Task: estimate the DFT (PBE) result for Ti₂Ni₂InP (No. 160) (using the Ti₂Ni₂AlP cell parameters).
Answer: elastic constant C33 293.9 GPa and elastic constant C44 78.60 GPa

Task: estimate the DFT (PBEsol) result for Ti₃Nb₂CN₄ (No. 160) (under uniaxial strain of +1% in the [0001] direction).
Answer: mean transverse strain -0.295 %

Q: What does DFT (PBEsol) give for fluorite-type BaCl₂?
A: The static permittivity is 7.
Experiment gives BaCl2 (Pnma) a static permittivity of 9.81 (298 K).

Task: estimate the PET-MAD-S 1.6 (machine-learned potential) result for shandite-type Ni₃Sn₂S₂.
Answer: volume 16 Å³/atom
As measured, Ni3Sn2S2 (R-3m) has a volume of 16.25 Å³/atom (diffraction).